{"compound": "Sn₃Se₄", "space_group": "C2/m", "system": "-1% biaxial strain in the (001) plane", "method": "r²SCAN", "lattice parameter a [Å]": 15.35, "unit cell dimension b [Å]": 3.989, "lattice constant c [Å]": 7.067, "volumetric mass density [g cm⁻³]": 5.740, "average nearest-neighbour interatomic distance [Å]": 2.807, "smallest first-neighbour distance of selenium [Å]": 2.770}
{"compound": "Mg3Zn3S2Se4", "space_group": "P3m1", "system": "at 1 GPa", "method": "HSE06", "lattice parameter a [Å]": 4.029, "lattice constant c [Å]": 19.70, "volumetric mass density [g cm⁻³]": 3.891, "average nearest-neighbour interatomic distance [Å]": 2.438, "smallest first-neighbour distance of sulfur [Å]": 2.341, "longest center-to-vertex distance in the S coordination polyhedron [Å]": 2.445}
{"compound": "AgSc₂CSn", "space_group": "P4/mmm", "method": "r²SCAN", "lattice parameter a [Å]": 4.511, "lattice constant c [Å]": 4.440, "volumetric mass density [g cm⁻³]": 6.038, "average nearest-neighbour interatomic distance [Å]": 2.423}
{"compound": "SrPtGa2Pb", "space_group": "I4mm", "system": "at 10 GPa", "method": "r²SCAN", "lattice parameter a [Å]": 4.359, "lattice constant c [Å]": 11.00, "volumetric mass density [g cm⁻³]": 9.997, "average nearest-neighbour interatomic distance [Å]": 2.653, "average distance from the Pb site to its 5 nearest neighbors [Å]": 2.768}
{"compound": "Al₇CoTa₂Ti₂", "space_group": "Imm2", "method": "r²SCAN", "lattice parameter a [Å]": 3.929, "unit cell dimension b [Å]": 3.931, "lattice constant c [Å]": 23.80, "volumetric mass density [g cm⁻³]": 6.374, "average nearest-neighbour interatomic distance [Å]": 2.714}
{"compound": "Ta2Nb2Ir5", "space_group": "Immm", "method": "r²SCAN", "lattice parameter a [Å]": 3.923, "unit cell dimension b [Å]": 8.359, "lattice constant c [Å]": 8.688, "volumetric mass density [g cm⁻³]": 17.59, "average nearest-neighbour interatomic distance [Å]": 2.690}
{"compound": "Al₂W₅C₃", "space_group": "R3̄m", "method": "r²SCAN", "lattice parameter a [Å]": 3.023, "lattice constant c [Å]": 48.43, "volumetric mass density [g cm⁻³]": 13.12, "average nearest-neighbour interatomic distance [Å]": 2.252, "smallest first-neighbour distance of carbon [Å]": 2.103, "longest center-to-vertex distance in the C coordination polyhedron [Å]": 2.181}
{"compound": "Hf2TiO5", "space_group": "Cmc21", "system": "at 6 GPa", "method": "r²SCAN", "lattice parameter a [Å]": 3.939, "unit cell dimension b [Å]": 10.34, "lattice constant c [Å]": 10.35, "volumetric mass density [g cm⁻³]": 7.643, "average nearest-neighbour interatomic distance [Å]": 2.029, "smallest first-neighbour distance of hafnium [Å]": 1.980}
{"compound": "Zr₅S₄", "space_group": "I4/m", "method": "r²SCAN", "lattice parameter a [Å]": 10.20, "lattice constant c [Å]": 3.557, "volumetric mass density [g cm⁻³]": 5.243, "average nearest-neighbour interatomic distance [Å]": 2.652, "smallest first-neighbour distance of sulfur [Å]": 2.644, "longest center-to-vertex distance in the S coordination polyhedron [Å]": 2.716}
{"compound": "NbZrHfN₂", "space_group": "R3m", "method": "r²SCAN", "lattice parameter a [Å]": 3.187, "lattice constant c [Å]": 23.00, "volumetric mass density [g cm⁻³]": 9.618, "average nearest-neighbour interatomic distance [Å]": 2.234}
{"compound": "Pd₄Co₃Fe₂", "space_group": "C2/m", "method": "PBEsol", "lattice parameter a [Å]": 8.222, "unit cell dimension b [Å]": 3.738, "lattice constant c [Å]": 7.790, "volumetric mass density [g cm⁻³]": 10.39, "average nearest-neighbour interatomic distance [Å]": 2.540, "conventional-cell β [°]": 107.5}
{"compound": "TiPt7", "space_group": "I4/mmm", "method": "r²SCAN", "lattice parameter a [Å]": 3.933, "lattice constant c [Å]": 15.75, "volumetric mass density [g cm⁻³]": 19.27, "average nearest-neighbour interatomic distance [Å]": 2.743, "smallest first-neighbour distance of titanium [Å]": 2.729, "longest center-to-vertex distance in the Ti coordination polyhedron [Å]": 2.781}
{"compound": "TiSe2", "space_group": "R-3m", "system": "+0.8% biaxial strain in the (0001) plane", "method": "r2SCAN+D3(BJ)", "lattice parameter a [Å]": 3.563, "lattice constant c [Å]": 18.61, "volumetric mass density [g cm⁻³]": 5.011, "average nearest-neighbour interatomic distance [Å]": 2.554, "smallest first-neighbour distance of selenium [Å]": 2.554, "longest center-to-vertex distance in the Se coordination polyhedron [Å]": 2.554, "measured": "unstrained TiSe2 (hexagonal, P-3m1): density = 5.26 g/cm³"}
{"compound": "MnAg₃F₇", "space_group": "Cm", "method": "PBEsol", "lattice parameter a [Å]": 8.573, "unit cell dimension b [Å]": 7.096, "lattice constant c [Å]": 5.922, "volumetric mass density [g cm⁻³]": 5.608, "average nearest-neighbour interatomic distance [Å]": 1.948, "conventional-cell β [°]": 122.8}
{"compound": "GaAlIn₃PAs₄", "space_group": "C2", "system": "-1.5% biaxial strain in the (100) plane", "method": "HSE06", "lattice parameter a [Å]": 5.953, "unit cell dimension b [Å]": 29.08, "lattice constant c [Å]": 5.776, "volumetric mass density [g cm⁻³]": 5.127, "average nearest-neighbour interatomic distance [Å]": 2.501, "smallest first-neighbour distance of indium [Å]": 2.544}
{"compound": "C₆H₁₀O₃", "space_group": "P3₂", "system": "at 4 GPa", "method": "r2SCAN+D3(BJ)", "lattice parameter a [Å]": 8.982, "lattice constant c [Å]": 5.698, "volumetric mass density [g cm⁻³]": 1.629, "average nearest-neighbour interatomic distance [Å]": 1.125, "smallest first-neighbour distance of oxygen [Å]": 0.982, "longest center-to-vertex distance in the O coordination polyhedron [Å]": 1.458, "measured": "C6H10O3 (P32) at ambient pressure: a = 9.834, c = 5.995 Å (180 K, diffraction)"}
{"compound": "RuCo8", "space_group": "I4/mmm", "method": "PBEsol", "lattice parameter a [Å]": 7.431, "lattice constant c [Å]": 3.493, "volumetric mass density [g cm⁻³]": 9.860, "average nearest-neighbour interatomic distance [Å]": 2.429}
{"compound": "Zn₅Au₂Y", "space_group": "Immm", "system": "-1.5% biaxial strain in the (001) plane", "method": "r²SCAN", "lattice parameter a [Å]": 3.667, "unit cell dimension b [Å]": 7.361, "lattice constant c [Å]": 10.30, "volumetric mass density [g cm⁻³]": 9.676, "average nearest-neighbour interatomic distance [Å]": 2.633, "smallest first-neighbour distance of gold [Å]": 2.553}
{"compound": "NbInP₂O₈", "space_group": "C2/m", "system": "at 9 GPa", "method": "HSE06", "lattice parameter a [Å]": 7.893, "unit cell dimension b [Å]": 5.188, "lattice constant c [Å]": 7.515, "volumetric mass density [g cm⁻³]": 4.329, "average nearest-neighbour interatomic distance [Å]": 1.647, "smallest first-neighbour distance of oxygen [Å]": 1.465}
{"compound": "Cu₆TaTi₂", "space_group": "P6/mmm", "system": "at 4.5 GPa", "method": "r²SCAN", "lattice parameter a [Å]": 7.262, "lattice constant c [Å]": 2.537, "volumetric mass density [g cm⁻³]": 9.430, "average nearest-neighbour interatomic distance [Å]": 2.443, "smallest first-neighbour distance of copper [Å]": 2.396, "longest center-to-vertex distance in the Cu coordination polyhedron [Å]": 2.744}
{"compound": "wolframite-type VInO₄", "system": "+0.8% biaxial strain in the (001) plane", "method": "r²SCAN", "lattice parameter a [Å]": 4.783, "unit cell dimension b [Å]": 5.681, "lattice constant c [Å]": 4.918, "volumetric mass density [g cm⁻³]": 5.714, "average nearest-neighbour interatomic distance [Å]": 1.841, "smallest first-neighbour distance of oxygen [Å]": 1.746, "measured": "unstrained VInO4 (phase not stated): density = 4.61 g/cm³ (crystalline phase)"}
{"compound": "Cu2HgSnS4", "space_group": "I-42m", "method": "r²SCAN", "lattice parameter a [Å]": 5.589, "lattice constant c [Å]": 10.93, "volumetric mass density [g cm⁻³]": 5.590, "average nearest-neighbour interatomic distance [Å]": 2.358, "smallest first-neighbour distance of tin [Å]": 2.442, "longest center-to-vertex distance in the Sn coordination polyhedron [Å]": 2.442, "measured": "a = 5.576, c = 10.871 Å (stannite, 300 K), density = 5.66 g/cm³ (tetragonal, X-ray density)"}
{"compound": "CO₂", "space_group": "P4₂/mnm", "system": "at 2 GPa", "method": "HSE06+D3", "lattice parameter a [Å]": 4.089, "lattice constant c [Å]": 4.611, "volumetric mass density [g cm⁻³]": 1.896, "average nearest-neighbour interatomic distance [Å]": 1.161, "smallest first-neighbour distance of carbon [Å]": 1.161, "longest center-to-vertex distance in the C coordination polyhedron [Å]": 1.161, "measured": "CO2 (dry ice, Pa-3) at ambient pressure: density = 1560 kg/m³"}
{"compound": "TlScSe₂O₈", "space_group": "P3̄m1", "method": "r²SCAN", "lattice parameter a [Å]": 5.521, "lattice constant c [Å]": 7.812, "volumetric mass density [g cm⁻³]": 4.310, "average nearest-neighbour interatomic distance [Å]": 1.797}
{"compound": "WHf₃O₈", "space_group": "P4̄m2", "method": "r²SCAN", "lattice parameter a [Å]": 3.556, "lattice constant c [Å]": 10.13, "volumetric mass density [g cm⁻³]": 10.98, "average nearest-neighbour interatomic distance [Å]": 2.056}
{"compound": "IrSc₂Mg", "space_group": "P4/mmm", "system": "+1% biaxial strain in the (110) plane", "method": "r²SCAN", "lattice parameter a [Å]": 3.139, "lattice constant c [Å]": 8.389, "volumetric mass density [g cm⁻³]": 6.158, "average nearest-neighbour interatomic distance [Å]": 2.855, "smallest first-neighbour distance of iridium [Å]": 2.760, "longest center-to-vertex distance in the Ir coordination polyhedron [Å]": 2.796}
{"compound": "Y6PdIn2", "space_group": "P-62m", "method": "r²SCAN", "lattice parameter a [Å]": 8.765, "lattice constant c [Å]": 3.831, "volumetric mass density [g cm⁻³]": 5.665, "average nearest-neighbour interatomic distance [Å]": 3.116}
{"compound": "PtNiTa", "space_group": "C2/m", "system": "at 1.5 GPa", "method": "r²SCAN", "lattice parameter a [Å]": 4.686, "unit cell dimension b [Å]": 8.227, "lattice constant c [Å]": 9.132, "volumetric mass density [g cm⁻³]": 16.40, "average nearest-neighbour interatomic distance [Å]": 2.579, "smallest first-neighbour distance of tantalum [Å]": 2.502}
{"compound": "BiAuCa", "space_group": "P6₃mc", "system": "-1.5% biaxial strain in the (0001) plane", "method": "r²SCAN", "lattice parameter a [Å]": 4.736, "lattice constant c [Å]": 7.982, "volumetric mass density [g cm⁻³]": 9.553, "average nearest-neighbour interatomic distance [Å]": 2.925, "smallest first-neighbour distance of gold [Å]": 2.849, "longest center-to-vertex distance in the Au coordination polyhedron [Å]": 3.192}
{"compound": "W5Ge3", "space_group": "I4/mcm", "system": "-1% biaxial strain in the (001) plane", "method": "r²SCAN", "lattice parameter a [Å]": 9.729, "lattice constant c [Å]": 5.068, "volumetric mass density [g cm⁻³]": 15.75, "average nearest-neighbour interatomic distance [Å]": 2.553, "smallest first-neighbour distance of germanium [Å]": 2.534, "longest center-to-vertex distance in the Ge coordination polyhedron [Å]": 2.872, "measured": "W5Ge3 (D8l Cr5B3-type, I4/mcm): a = 6.25, c = 11.72 Å (high-pressure synthesised phase)"}
{"compound": "GaNiTa", "space_group": "P6̄2m", "system": "-1% biaxial strain in the (0001) plane", "method": "r²SCAN", "lattice parameter a [Å]": 6.231, "lattice constant c [Å]": 3.736, "volumetric mass density [g cm⁻³]": 12.27, "average nearest-neighbour interatomic distance [Å]": 2.453, "smallest first-neighbour distance of gallium [Å]": 2.369, "longest center-to-vertex distance in the Ga coordination polyhedron [Å]": 2.443}
{"compound": "Ta₂TiHfSi₈", "space_group": "P2", "method": "r²SCAN", "lattice parameter a [Å]": 4.855, "unit cell dimension b [Å]": 8.403, "lattice constant c [Å]": 4.955, "volumetric mass density [g cm⁻³]": 7.652, "average nearest-neighbour interatomic distance [Å]": 2.555, "conventional-cell β [°]": 119.2}